Simulation summary

* magnesium cadmium zinc telluride MgCdZn2Te4 (space group Cm), +2.25% biaxial strain parallel to (001): PBE0@PBE calculated direct gap Eg,dir 2.404 eV
* rubidium molybdenum iodide Rb3MoI6 (space group Fm-3m), at 15 GPa: GGA-PBEsol V/N 31.0 Å³ per atom
* ScAl2BiO6 (space group R3): SevenNet-0 (machine-learned potential) V/N 10.6 Å³ per atom
* intermetallic Tm2Co3Sn (space group P63/mmc): GGA-PBE a 5.339 angstrom, c 8.225 angstrom
* demicheleite-(Cl) (BiClS): GLLB-SC calculated Eg 3.09 eV [lab value: band gap = 1.89 eV (experimental value quoted from Springer Materials)]
* rock-salt CaTe (space group Fm-3m): PBE+D3 V/N 31.8 Å³ per atom [lab value: volume = 31.93 Å³/atom (diffraction)]
* manganese germanide Mn3Ge (space group Pm-3m): GGA-PBE magnetic moment 1.31 μB per atom [lab value: Mn3Ge (D0_22, I4/mmm): saturation moment per atom = 0.23 μB (298 K, composition Mn3.4Ge)]
* 3C-SiC (space group F-43m), at 2 GPa: PBEsol+D3(BJ) calculated Eg 1.22 eV [lab value: SiC (β, sphalerite, F-43m) at ambient pressure: band gap = 2.3 eV (298 K)]
* intermetallic MnPtPdNi (space group Pmmm), shear strain of +3.6% between the [001] and [100] directions: SevenNet-0 (machine-learned potential) E(ε) − E(0) 3.943 meV/atom, shear stress component 2.560 GPa
* gallium aluminum arsenide GaAlAs2 (space group Cm), Cm ordering: GGA-PBE relative energy vs. P1 ordering -0.843 meV/atom
* lead mercury telluride Pb3Hg2Te5 (space group C2/m), +1.2% biaxial strain parallel to (100): GGA-PBEsol longest Pb–X distance (X = first-shell neighbor) 3.201 angstrom, strain perpendicular to the (100) plane -1.517 %
* intermetallic Ag2CoSn (space group Pm): GGA-PBEsol magnetic moment 0.35 μB per atom
* molybdenum vanadium selenide MoVSe4 (space group P-6m2): rev-vdW-DF2 magnetic moment 0.14 μB per atom
* tungsten chromium nitride WCrN (space group P4/nmm), [110] axis strained uniaxially by -1%: GGA-PBEsol V/N 10.4 Å³ per atom
* GaB5N3Sb3 (space group P3m1), at 4.5 GPa: optB88-vdW calculated Eg 0.00 eV
* S3SeW2, 2D sheet, uniaxial strain εxx = +1%, x ∥ shortest lattice vector: LDA (remark: doubtful) ionization potential 5.48 eV
* aluminum chloride AlCl3 (space group C2/m), +1.2% biaxial strain parallel to (001): PBE+D3(BJ) calculated direct gap Eg,dir 5.212 eV
* gallium selenide GaSe, 2D sheet, -1.5% in-plane uniaxial strain perpendicular to the shortest lattice vector: GGA-PBE E(ε) − E(0) 1.487 meV/atom, uniaxial membrane stress (negative in compression) -1.017 N/m
* BrNZr, 2D sheet, -1% in-plane biaxial strain: LDA mean nearest-neighbor separation 2.312 angstrom, thickness between the outermost atoms 5.931 angstrom, shortest Br–X distance (X in the first shell) 2.720 angstrom, longest Br–X distance (X = first-shell neighbor) 2.720 angstrom
* W: revPBE (remark: doubtful) density of states within about 0.2 eV of the Fermi energy 0.455 states/eV per atom
* hexagonal Ge2Sb2Te5, [1-100] axis strained uniaxially by -1%: rev-vdW-DF2 a 4.246 angstrom, c 17.21 angstrom, crystallographic density Dx 6.309 g/cc, mean nearest-neighbor separation 2.991 angstrom, shortest Te–X distance (X in the first shell) 2.976 angstrom, longest Te–X distance (X = first-shell neighbor) 3.191 angstrom [lab value: unstrained Ge2Sb2Te5 (hexagonal, P-3m1): a = 4.225, c = 17.239 Å; unstrained Ge2Sb2Te5 (trigonal, P-3m1): density = 6.35 g/cm³ (single crystal, X-ray density)]
* As3In5P2 (space group R3m), +0.75% biaxial strain parallel to (11-20): GGA-PBEsol strain perpendicular to the (11-20) plane -0.542 %
* sodium lithium manganese fluoride NaLi3Mn2F12 (space group P-3): PBE+U calculated band gap on the k-point mesh, which may exceed the true gap (0 if below 0.1 eV) 3.15 eV
* GeO2Zn (space group P4/nmm): LDA V/N 12.0 Å³ per atom